First-principles data

GeC5Si2 in Cm, +1% uniaxial strain along [100] / MACE-MPA-0 (machine-learned potential) / average volume per atom 9.8 Å³/atom
B2 NiAl, (110) in-plane biaxial strain of -1.6% / DFT (PBEsol) / average volume per atom 11.5 Å³/atom; vs experiment: unstrained NiAl (Pm-3m): volume 11.96 Å³/atom (diffraction)